DFT results

HgSe₂ (Pa3̄); MACE-MPA-0 (machine-learned potential); mean atomic volume: 27 A^3/atom
NaMn₂F₆ (P321); PBE+U; mean atomic volume: 13 A^3/atom
ordered Hf₀.₂₅Zr₀.₇₅O₂ (Amm2); DFT-PBE; mean atomic volume: 11 A^3/atom
orthorhombic BaTiO₃, under 6 GPa; SevenNet-l3i5+D3(BJ) (machine-learned potential); mean atomic volume: 13 A^3/atom [measured: BaTiO3 (Amm2) at ambient pressure: volume 12.87 Å³/atom (diffraction)]